| Crystal | Space group | Case | experiment | Method | Result |
|---|---|---|---|---|---|
| δ3-MoN | - | - | volume = 10.01 Å³/atom (diffraction) | DFT-HSE06 | volume 9.8 Å³ per atom |
| TiNbGaC | P-3m1 | - | - | DFT (LDA) | formation energy -0.74 eV per atom |
| MoSSe | Cm | +2.25% biaxial strain in the (100) plane, other dimensions held | - | rVV10 | lowest optical phonon at the zone centre (negative if imaginary) 110.3 cm⁻¹ |
| TiPd7 | Fm-3m | +3% biaxial strain in the (001) plane | - | DFT-HSE06 | calculated band gap 0.00 eV |
| delafossite PdCoO2 | - | +2.4% biaxial strain in the (0001) plane | - | vdW-DF2 | lowest optical phonon at the zone centre (negative if imaginary) 145.8 cm⁻¹ |
| Y3AgAl3Si2 | P-62m | - | - | r²SCAN+SOC | volume 19.9 Å³ per atom |
| TlScF6 | R-3 | - | - | DFT-HSE06 | calculated smallest direct gap 6.312 eV |
| fluorite-type NiSi2 | - | +2% uniaxial strain along [110] | unstrained NiSi2 (Fm-3m): volume = 13.17 Å³/atom (diffraction) | DFT-PBEsol | volume 13.1 Å³ per atom |
| ordered BaMgSe0.5S1.5 | Pmm2 | - | - | DFT-HSE06 | highest zone-centre vibration of the computed cell 333.2 cm⁻¹; energy of mixing from BaMgS2 and BaMgSe2 in the Pmmn structure -10.40 meV/atom |
| ZrPbS3Se | Cmc2_1 | - | - | r²SCAN+D3(BJ) | volume 24.7 Å³ per atom |
| VPO5 | P4/nmm | - | VPO5 (Pnma): volume = 11.87 Å³/atom (diffraction) | r²SCAN+D3(BJ) | volume 11.4 Å³ per atom |
| monoclinic Nb6C5 | - | - | - | r²SCAN+SOC | density of states within about 0.4 eV of the Fermi level 0.346 states/eV per atom |